compound; symmetry; system; functional; result; measured
Cs₂TiI₆; Fm3̄m; -; r²SCAN's bands fitted to HSE06's (with spin-orbit coupling); bandgap of the input band structure (HSE06 with spin-orbit coupling, negative if the bands overlap) 1.61 eV; -
ordered Zr₀.₅Ti₀.₅N; P4/mmm; -; r²SCAN; "shear modulus 172 GPa; Young modulus 427 GPa"; -
Mn3FeAl4; P4/mmm; -; r²SCAN; ΔEf -0.29 eV per atom; -
ceria (CeO2); Fm-3m; (111) surface; r²SCAN; ionisation energy 6.57 eV; CeO2 (Fm-3m): ionisation energy 7.55 eV (film, (111) face, photoelectron spectroscopy)
AgFe₂Mo₃O₁₂; P1̄; -; r²SCAN+U with independent particles and r²SCAN+U's gap; "ε∞ (IPA) 5.24; absorption coefficient at 589 nm 0.26 per μm; theoretical maximum solar cell efficiency for a film 30 nm thick 1.9 %"; -
SrZnPF; P4/nmm; -; r²SCAN; average volume per atom 18.1 Å³ per atom; volume 18.31 Å³/atom (diffraction)
Ca₃La₃Au₄; Amm2; -; r²SCAN; "ρ_calc 7.69 g/cm3; formation energy ΔEcp relative to the most competing phases 13 meV/atom; cohesive energy 3.91 eV per atom; density of states at the Fermi level 0.90 per eV per atom"; -
Ga₂SiO₅; I4₁/amd; -; r²SCAN; "lattice thermal conductivity κa at room temperature from r2SCAN BTE calculations 13.43 W m-1 K-1; κ_lat,b (300 K, BTE, r2SCAN) 13.43 W m-1 K-1; κL along c at room temperature (r2SCAN-BTE) 5.91 W m-1 K-1; thermal-conductivity-weighted median phonon mean free path at room temperature from r2SCAN BTE calculations 20.0 nm; Tr(κL)/3 of the isotopically pure material at room temperature (BTE, r2SCAN functional) 11.00 W m-1 K-1; relative weight of four-phonon processes in the scattering of heat-conducting phonons at room temperature (r2SCAN Boltzmann transport) 6.7 %"; -
Hf2ZrN4; Pnma; temperature: 300; Boltzmann equation in r²SCAN; "κl,avg (300 K, phonon BTE, r2SCAN) 6.20 W m-1 K-1; lattice thermal conductivity along the least conductive direction at room temperature (BTE, r2SCAN) 3.34 W m-1 K-1; highest-to-lowest directional ratio of lattice thermal conductivity κl at room temperature obtained by solving the BTE with r2SCAN force constants 3.37; mean phonon Γ/ω (r2SCAN, 300 K) 1.8 %; relative coherence contribution to the lattice thermal conductivity at room temperature (r2SCAN) 7.30 %"; -
Ni₃RhGa₄; P4/mmm; -; r²SCAN; "ρ_calc 9.39 g/cm3; formation energy ΔEcp relative to the most competing phases 47 meV/atom; cohesive energy 4.27 eV per atom; density of states at the Fermi level 0.36 per eV per atom"; -
layered perovskite Sr₂Nb₂O₇; Cmc2₁; carriers: electrons; HSE06; "HSE06 electron effective mass along the lightest direction without SOC 0.58 mₑ; electron effective mass m* along the axis of largest mass (HSE06 hybrid functional, spin-orbit effects excluded) 3.66 mₑ; assured HSE06 electron DOS effective mass without spin-orbit coupling 1.32 mₑ; HSE06 electron complexity factor without spin-orbit coupling 1.1; assured Nv*K* for electrons (HSE06 w/o SOC) 1.1; min[E_CB2(k) − E_CB1(k)] near the CBM (HSE06, SOC neglected) 0.11 eV"; -
1T-HfSe₂; P3̄m1; -; r²SCAN+D4; "lattice thermal conductivity κa at room temperature from r2SCAN BTE calculations 11.47 W m-1 K-1; κ_lat,b (300 K, BTE, r2SCAN) 11.47 W m-1 K-1; κL along c at room temperature (r2SCAN-BTE) 1.53 W m-1 K-1; relative weight of four-phonon processes in the scattering of heat-conducting phonons at room temperature (r2SCAN Boltzmann transport) 6.5 %; thermal-conductivity-weighted median phonon mean free path at room temperature from r2SCAN BTE calculations 70.1 nm; Tr(κL)/3 of the isotopically pure material at room temperature (BTE, r2SCAN functional) 8.22 W m-1 K-1"; -